DFT results

Mg3In3Si2 (magnesium indium silicide) (Pm, No. 6), (001)-plane biaxial strain: -2.4% / DFT (PBE) / lattice parameter a 6.595 angstrom / cell length b 4.150 angstrom / c-axis lattice parameter 6.834 angstrom / density ρ 4.378 g/cm^3 / mean nearest-neighbour distance 2.733 angstrom / minimum distance from In to its nearest neighbors 2.685 angstrom
BaHfO6PbZr (P4mm, No. 99), P = 5 GPa / DFT (r2SCAN) / lattice parameter a 4.123 angstrom / c-axis lattice parameter 8.270 angstrom / density ρ 8.392 g/cm^3 / mean nearest-neighbour distance 2.200 angstrom / mean distance between the hafnium site and the 6 closest atoms 2.055 angstrom
GeSi (Pm, No. 6) / DFT (PBEsol) / lattice parameter a 6.797 angstrom / cell length b 3.934 angstrom / c-axis lattice parameter 6.799 angstrom / density ρ 3.900 g/cm^3 / mean nearest-neighbour distance 2.385 angstrom / conventional-cell β 109.4 degrees
STeZn2 (P3m1, No. 156), P = 1.5 GPa / DFT (PBE) / lattice parameter a 4.073 angstrom / c-axis lattice parameter 6.702 angstrom / density ρ 5.009 g/cm^3 / mean nearest-neighbour distance 2.423 angstrom / minimum distance from S to its nearest neighbors 2.334 angstrom / longest S bond length in the first coordination shell 2.441 angstrom
manganese aluminium boride MAB phase (Cmmm, No. 65) / DFT (PBE) / lattice parameter a 2.891 angstrom / cell length b 11.08 angstrom / c-axis lattice parameter 2.830 angstrom / density ρ 5.808 g/cm^3 / mean nearest-neighbour distance 2.006 angstrom [experiment: a = 2.921, b = 11.071, c = 2.897 Å (single crystal, 296 K, single-crystal X-ray diffraction, on the paper's own axes)]
NiIn2S4 (Fd-3m), -0.75% uniaxial strain along [111] / DFT (PBEsol) / lattice parameter a 10.36 angstrom / density ρ 4.978 g/cm^3 / mean nearest-neighbour distance 2.322 angstrom / minimum distance from S to its nearest neighbors 2.203 angstrom / longest S bond length in the first coordination shell 2.208 angstrom / average strain perpendicular to the loading direction 0.233 % [experiment: unstrained NiIn2S4 (inverse spinel, Fd-3m): density = 4.8 g/cm³; unstrained NiIn2S4 (spinel, Fd-3m): a = 10.464 Å]
cadmium dichloride (R-3m, No. 166) / PBE+D3(BJ) / lattice parameter a 3.856 angstrom / c-axis lattice parameter 17.57 angstrom / density ρ 4.034 g/cm^3 / mean nearest-neighbour distance 2.652 angstrom / d_min(Cd–any atom) 2.652 angstrom [experiment: a = 3.854 Å (CdCl2 type), density = 4.047 g/cm³ (C19)]
La2FeScO6 (lanthanum iron scandium oxide) (R-3, No. 148) / DFT (PBE) (remark: doubtful: the run may have ended in a false, metastable or unconverged electronic or spin state) / lattice parameter a 5.637 angstrom / c-axis lattice parameter 13.41 angstrom / density ρ 6.407 g/cm^3 / mean nearest-neighbour distance 2.055 angstrom / minimum distance from La to its nearest neighbors 2.423 angstrom / longest La bond length in the first coordination shell 2.423 angstrom
RuCoPd2Si8 (P4mm), -3% biaxial strain in the (001) plane / DFT (PBEsol) / lattice parameter a 3.732 angstrom / c-axis lattice parameter 12.40 angstrom / density ρ 5.745 g/cm^3 / mean nearest-neighbour distance 2.382 angstrom / minimum distance from Si to its nearest neighbors 2.264 angstrom / longest Si bond length in the first coordination shell 3.098 angstrom
LuCoMnO4 (R3m) / DFT (PBE) / lattice parameter a 3.449 angstrom / c-axis lattice parameter 24.77 angstrom / density ρ 6.887 g/cm^3 / mean nearest-neighbour distance 1.985 angstrom / minimum distance from O to its nearest neighbors 1.916 angstrom / longest O bond length in the first coordination shell 2.039 angstrom
LAH (I4_1/a, No. 88), +1% strain applied along the [001] axis / DFT (PBEsol) / lattice parameter a 4.502 angstrom / c-axis lattice parameter 10.04 angstrom / density ρ 1.240 g/cm^3 / mean nearest-neighbour distance 1.713 angstrom / minimum distance from Li to its nearest neighbors 2.011 angstrom / longest Li bond length in the first coordination shell 2.132 angstrom [experiment: unstrained LiAlH4 (P21/c): density = 917 kg/m³ (298 K)]
KSnSb (P63mc) / DFT (PBEsol) / lattice parameter a 4.377 angstrom / c-axis lattice parameter 12.97 angstrom / density ρ 4.313 g/cm^3 / mean nearest-neighbour distance 3.107 angstrom [experiment: a = 4.359, c = 13.15 Å (experimental value quoted from Lii and Haushalter)]